Simulation summary

Within HSE06, Ga₃SiCN₃ in Pm, monoclinic is found to have a theoretical Eg (direct) of 3.85 eV and a theoretical Eg (with SOC) of 3.84 eV.

Experimentally, Zn0.75Mg0.25S (alloy, P63mc) has a band gap of 3.95 eV (film, 300 K, optical transmission). MgZn₃S₄ in P4̄3m, cubic was studied in HSEsol, where its theoretical Eg (direct) equals 3.50 eV, its ρ equals 3.61 g/cm3 and its E_compound − E_competing phases equals 26 meV per atom.

When BaGa4Se7 (Pc) is measured, the band gap is 2.64 eV. Within HSE06, BaGa4Se7 in Pc is found to have a theoretical Eg (direct) of 2.56 eV, a ρ of 4.92 g/cm3 and an E_compound − E_competing phases of 10 meV per atom.

C₄H₇O₄N₇ in P1̄, triclinic was studied in HSE06, where its theoretical Eg (direct) equals 2.97 eV.

Within r²SCAN+U, Sc₄V₂O₉ in P3̄c1, trigonal is found to have a theoretical Eg (direct) of 1.51 eV.

Within HSE06, Tl2HfS3 in P21/m is found to have a theoretical Eg (direct) of 1.82 eV and a theoretical Eg (with SOC) of 1.35 eV.

LiFeAlH₆ in R3, rhombohedral was studied in HSE06, where its theoretical Eg (direct) equals 3.23 eV.

half-Heusler LiCdAs was studied in HSE06, where its theoretical Eg (direct) equals 0.69 eV.

BiSb₃Se₆ in Pmc2₁, orthorhombic was studied in HSE06, where its theoretical Eg (direct) equals 1.38 eV.

Ca₂Fe₇O₁₁ in C2/m, monoclinic was studied in r²SCANh, where its theoretical Eg (direct) equals 1.06 eV, its ρ equals 5.15 g/cm3 and its E_compound − E_competing phases equals 22 meV per atom.

Within HSE06, BaPtO₃ in P6₃mc, hexagonal is found to have a theoretical Eg (direct) of 3.79 eV and a theoretical Eg (with SOC) of 3.57 eV.

Within HSE06, alacranite (As₈S₉) is found to have a theoretical Eg (direct) of 2.40 eV.

Within r2SCAN, La2TiN3 in Immm is found to have a theoretical Eg (direct) of 0.53 eV and a theoretical Eg (with SOC) of 0.37 eV.

Within r²SCAN+rVV10, AlGeTe₃ in P3̄1m, trigonal is found to have a theoretical Eg (direct) of 1.48 eV.

Within HSE06, cubic K₂TeBr₆ in Fm3̄m, cubic is found to have a theoretical Eg (direct) of 2.73 eV.

Within HSE06, glauberite Na₂Ca(SO₄)₂ is found to have a theoretical Eg (direct) of 7.75 eV.